DFT results

Task: estimate the HISS result for Mg₄LaIn₃ in P4/mmm, No. 123.
Answer: volume 26.4 Å³ per atom

Task: estimate the DFT-PBEsol result for La₂YCu₃O₆ in C2/m, No. 12 (biaxially strained by +1.5% in the (001) plane).
Answer: longest distance from O to its first shell of neighbours 1.805 Å and strain normal to the (001) plane -1.968 %

Task: estimate the DFT-PBEsol result for BaFI in P4/nmm, No. 129 (constrained to the BaFBr lattice).
Answer: static dielectric constant 7.9
Measurements on unstrained BaFI (P4/nmm) find a static permittivity of 8.8.

Task: estimate the MACE-MPA-0 (machine-learned potential) result for YGaO₃ in R3c, No. 161.
Answer: elastic constant C44 58.06 GPa, Poisson's ratio (Hill average) 0.284, longitudinal speed of sound in a polycrystal 5.907 km/s, transverse speed of sound in a polycrystal 3.244 km/s and elastic Debye temperature 473.4 K

Q: What does DFT-r2SCAN give for FeRh₂Ge in I4/mmm, No. 139 (↑↑ spin arrangement)?
A: The volume is 13.5 Å³ per atom.

Q: What does DFT-HSE06 give for Fe₃Pt₂Ni in C2/m, No. 12 (3 GPa)?
A: The computed band gap is 0.00 eV.

Task: estimate the DFT-HSE06 result for BaCu4P2 in R-3m (-3% biaxial strain in the (0001) plane, other dimensions held).
Answer: computed band gap 0.00 eV

Q: What does PET-OMat-S (machine-learned potential) give for TiTa3Co7Cu in P3m1?
A: The elastic constant C44 is 52.61 GPa, the Poisson's ratio (Hill average) is 0.326, the longitudinal speed of sound in a polycrystal is 5.112 km/s, the transverse speed of sound in a polycrystal is 2.599 km/s and the elastic Debye temperature is 371.7 K.